{"formula": "NaCdF₃", "sg": "Pnma", "xc": "r2SCAN", "atomic volume [A^3/atom]": 13.9}
{"formula": "LuHfC2", "sg": "R-3m", "xc": "r2SCAN", "atomic volume [A^3/atom]": 13.4}
{"formula": "Y₂BiI", "sg": "R-3m", "xc": "r2SCAN", "atomic volume [A^3/atom]": 32.0}
{"formula": "Na₃LuF₆", "sg": "P-1", "xc": "r2SCAN", "atomic volume [A^3/atom]": 13.4}
{"formula": "LiCoAs", "sg": "Pnma", "xc": "r2SCAN", "atomic volume [A^3/atom]": 13.5}
{"formula": "ordered Mg₀.₅Hg₀.₅P₂", "sg": "Pc", "xc": "r2SCAN+rVV10", "atomic volume [A^3/atom]": 22.8}
{"formula": "eta-manganese(II) nitride", "xc": "r2SCAN", "atomic volume [A^3/atom]": 10.6}
{"formula": "HgPdS₂", "sg": "P2₁/c", "xc": "r2SCAN+rVV10", "atomic volume [A^3/atom]": 20.3}
{"formula": "Ca₂GaGeN₂", "sg": "P4mm", "xc": "r2SCAN+rVV10", "atomic volume [A^3/atom]": 15.6}
{"formula": "potassium iodate (KIO₃)", "sg": "Cm", "expt.": "KIO3 (P1): volume 17.78 Å³/atom (diffraction)", "xc": "r2SCAN+rVV10", "atomic volume [A^3/atom]": 17.1}
{"formula": "La2O3", "sg": "P63/mmc", "expt.": "La2O3 (Ia-3): volume 18.62 Å³/atom (diffraction)", "xc": "r2SCAN", "atomic volume [A^3/atom]": 16.8}
{"formula": "1T-iridium ditelluride", "expt.": "IrTe2 (C2): volume 23.77 Å³/atom (100 K, diffraction)", "xc": "r2SCAN", "atomic volume [A^3/atom]": 25.1}
{"formula": "YAgAl3", "sg": "I-4m2", "xc": "r2SCAN", "atomic volume [A^3/atom]": 19.6}
{"formula": "AgHgNO₃", "sg": "Imm2", "xc": "HSE06+D3", "atomic volume [A^3/atom]": 17.8}
{"formula": "Be₂AlAsSe₂", "sg": "Imm2", "xc": "r2SCAN+rVV10", "atomic volume [A^3/atom]": 19.0}
{"formula": "RbZn4As3", "sg": "P4/mmm", "expt.": "volume 22.52 Å³/atom (200 K, diffraction)", "xc": "r2SCAN", "atomic volume [A^3/atom]": 22.4}
{"formula": "SrPt₃Si₂", "sg": "P6/mmm", "xc": "r2SCAN", "atomic volume [A^3/atom]": 17.6}
{"formula": "Li₃La", "sg": "Cmcm", "xc": "r2SCAN", "atomic volume [A^3/atom]": 25.8}
{"formula": "Ti₂NbAu", "sg": "P4₂/mmc", "xc": "LDA", "atomic volume [A^3/atom]": 16.1}
{"formula": "LiAgSn₂Te₃", "sg": "R3m", "xc": "r2SCAN+rVV10", "atomic volume [A^3/atom]": 28.4}
{"formula": "BaPt2P2", "sg": "P4/mmm", "xc": "r2SCAN+rVV10", "atomic volume [A^3/atom]": 20.2}
{"formula": "potassium hexahydroxoplumbate(IV) (K₂Pb(OH)₆)", "sg": "R-3", "xc": "r2SCAN+rVV10", "atomic volume [A^3/atom]": 10.6}
{"formula": "SrPtAl₂Si", "sg": "I4mm", "xc": "r2SCAN", "atomic volume [A^3/atom]": 19.6}
{"formula": "Tl₃Bi₃Te₂Se₄", "sg": "P-3m1", "xc": "r2SCAN", "atomic volume [A^3/atom]": 31.9}
{"formula": "Th₂Pd₃Ge₄", "sg": "Amm2", "xc": "r2SCAN", "atomic volume [A^3/atom]": 19.6}
{"formula": "mercury indium sulfide thiospinel", "expt.": "volume 22.57 Å³/atom (diffraction)", "xc": "r2SCAN", "atomic volume [A^3/atom]": 23.4}
{"formula": "SrLaOs₂N₄", "sg": "I4/mmm", "xc": "r2SCAN", "atomic volume [A^3/atom]": 14.4}
{"formula": "BaZn2Cl6", "sg": "P2", "xc": "r2SCAN+rVV10", "atomic volume [A^3/atom]": 27.1}
{"formula": "Cs4Br3Cl9", "sg": "Pm", "xc": "r2SCAN+rVV10", "atomic volume [A^3/atom]": 33.6}
{"formula": "η-W₃Mn₃C", "xc": "r2SCAN", "atomic volume [A^3/atom]": 12.8}
{"formula": "RbTiF₅", "sg": "P4/m", "xc": "r2SCAN", "atomic volume [A^3/atom]": 17.6}
{"formula": "Li₂BaSrSb₂", "sg": "P6₃/mmc", "xc": "r2SCAN+rVV10", "atomic volume [A^3/atom]": 29.6}